r2SCAN+rVV10 run on sodium zinc gallium selenide NaZn2GaSe4 [I-4] finished: net magnetic moment = 0.00 μB per atom
r2SCAN, Reuss's bound at 300 K run on orthorhombic perovskite LaInO3 finished: Reuss bulk modulus at 300 K by r2SCAN = 152.0 GPa
the study of a defect (r2SCAN+rVV10, against HSE06's band edges) run on zinc telluride ZnTe [P6_422], Li-on-Zn substitution finished: dopant's formation energy in mid-gap = -0.11 eV
DFT (r2SCAN) run on intermetallic V8Ga [C2/m], He interstitial defect finished: binding energy of one added He atom = -3.38 eV, volume that one added He atom takes up = 5.3 Å³, change of the cell's net moment with one He atom added = 0.91 μB
r2SCAN+rVV10, against HSE06's band edges run on anti-Ruddlesden–Popper Ca4Bi2O, Be interstitial defect finished: defect's donor level, below the conduction-band bottom = 0.17 eV, defect's deepest level, from the nearer band edge = 0.17 eV
hybrid DFT (HSE06) run on Be1 Ge1 N2 [Pna2_1] finished: computed least direct gap = 5.10 eV, density = 4.99 g/cm³ [measured: Be1 Ge1 N2 (Pmc21): band gap = 4.9 eV (powder, diffuse reflectance)]
DFT (r2SCAN) run on ordered Sc2Se2.5S0.5 [C2/m] finished: volume = 23.8 Å³ per atom
r2SCAN+rVV10 run on In3 P1 Se1 Te2 [Pmn2_1] finished: net magnetic moment = 0.00 μB per atom
the study of a defect (r2SCAN, along one configuration coordinate) run on Cd1 Mg1 P4 Si2 [I-4], Ag-on-Cd substitution finished: width of the defect's emission band at half its height, at 300 K = 0.21 eV, defect's Huang-Rhys factor = 3.2
DFT (r2SCAN) run on B1 Ga1 P2 [I-42d] finished: binding energy of a hydrogen-like donor = 37.6 meV, orbital radius of a hydrogen-like donor = 17.3 Å, static permittivity that screens a point charge = 10.8
r2SCAN+rVV10 run on chalcopyrite AgInS2 finished: shear modulus = 13 GPa, Young's modulus = 38 GPa
hybrid DFT (HSE06) run on strontium ruthenium oxide Sr3Ru2O9 [P-1] finished: computed least direct gap = 1.80 eV
r2SCAN, against HSE06's band edges run on calcium gallium oxide CaGa2O4 [P2_1/c], Mo-on-Ga substitution finished: defect's deepest level, from the nearer band edge = 2.13 eV
r2SCAN+rVV10 run on cristobalite-type BAsO4 finished: mean electron effective mass = 0.65 electron masses
DFT (r2SCAN) run on samarium copper iron oxide SmCu3Fe4O12 [Im-3], (301) face finished: surface energy = 1.36 J/m²
r2SCAN+rVV10 run on thallium lead antimonide Tl2PbSb [Pbcm], (010) face finished: work function = 3.64 eV
DFT (r2SCAN) run on gahnite (ZnAl2O4) finished: density = 4.62 g/cm³, energy above competing phases = -66 meV/atom, cohesive energy = 5.76 eV/atom [measured: density = 4.58 g/cm³ (spinel)]
r2SCAN+rVV10 run on BN4S4F3 [P21/c] finished: bulk modulus = 14 GPa
r2SCAN+rVV10 run on Ba1 Cu1 F1 S1 [P4/nmm] finished: volume = 18.7 Å³ per atom
DFT (r2SCAN) run on scheelite-type BaWO4 [I4_1/a] finished: density = 6.33 g/cm³, energy above competing phases = -91 meV/atom, cohesive energy = 6.44 eV/atom [measured: density = 6.4 g/cm³ (tetragonal)]
the study of a defect (r2SCAN+rVV10, along one configuration coordinate) run on ordered ZnTe0.75Se0.25 [P-43m], Cu-on-Zn substitution finished: width of the defect's emission band at half its height, at 300 K = 0.22 eV, defect's Huang-Rhys factor = 8.7
RPBE run on intermetallic TaPd(001) slab [P4/nmm] finished: adsorption energy of O by RPBE = -0.31 eV
r2SCAN+rVV10 run on Ge2 O7 Y2 [P2_1/m] finished: shear modulus = 53 GPa, Young's modulus = 135 GPa
hybrid DFT (HSE06) run on kesterite Ag2ZnGeS4 finished: computed least direct gap = 2.15 eV, computed band gap with spin-orbit coupling = 2.14 eV [measured: Ag2ZnGeS4 (tetragonal, I-42m): band gap = 2.5 eV]